Simulation summary

Cr3C (space group Pnma) / r2SCAN+rVV10 / E_f 0.1 eV atom⁻¹
C4H8N2OS (space group P21/c), at 2 GPa / rVV10 / lowest q = 0 optical phonon frequency ν_opt (minus sign if imaginary) 58.78 cm⁻¹
GaInHf4N2 (space group P-6m2) / r2SCAN / E_f -1.2 eV atom⁻¹
Sn2Mn (space group I4/mcm), +1.2% biaxial strain in the (110) plane / PBEsol+DMFT / highest long-lived on-site d-electron moment in the paramagnetic (PM) phase 3.097 μ_B / largest equal-time local magnetic moment of any d shell 3.352 μ_B
Hg2Zn3S4Se (space group I-4m2) / PET-OMat-S (machine-learned potential) / mean atomic volume 23 Å3/atom
As2S2Se (space group Pnnm) / PBE0-1/3 / calculated band-gap energy 1.4 eV [measured: As2S2Se (amorphous): optical gap = 2.1 eV]
LiAgCrO4 (space group I-4) / SCAN0 / calculated band-gap energy 4.1 eV
2H delafossite CuYO2 / r2SCAN / mean atomic volume 15 Å3/atom
Lu4SeS3 (space group Cmmm) / optPBE-vdW / density of states within about 0.2 eV of the Fermi energy 0.361 states/eV per atom
CuF2 (space group P42/mnm) / LDA (remark: not the ground state) / density of states within about 0.2 eV of the Fermi energy 1.029 states/eV per atom / maximum spin magnetic moment on a single atom 0.000 μ_B [measured: CuF2 (monoclinic distorted rutile, P21/c): ordered moment = 0.75 μB (for Cu, neutron powder diffraction)]
Cu2Pt3 (space group R-3m), at 20 GPa / LDA / density of states within about 0.2 eV of the Fermi energy 0.768 states/eV per atom
Pt2CuPbO6 (space group Cmmm), on the lattice of PbPdPt2O6 / HSE06 / magnetic moment 0.1 μB/atom